Experiment gives Cu3PSe4 (Pmn21) a = 7.685, b = 6.656, c = 6.377 Å (diffraction, on the paper's own axes).
Task: estimate the r2SCAN result for Cu3PSe4 in Pmn21 (+3% uniaxial strain along [100]).
Answer: length of lattice vector a 7.905 Å, unit-cell edge length b 6.582 Å, unit-cell edge length c 6.347 Å, density ρ 5.405 g/cm3, average nearest-neighbour interatomic distance 2.319 Å and minimum first-shell distance around P 2.262 Å

Task: estimate the r2SCAN result for RuCuAl4 in No. 12.
Answer: length of lattice vector a 8.885 Å, unit-cell edge length b 3.170 Å, unit-cell edge length c 6.285 Å, density ρ 5.460 g/cm3, average nearest-neighbour interatomic distance 2.581 Å and β angle of the conventional unit cell 110.6 degrees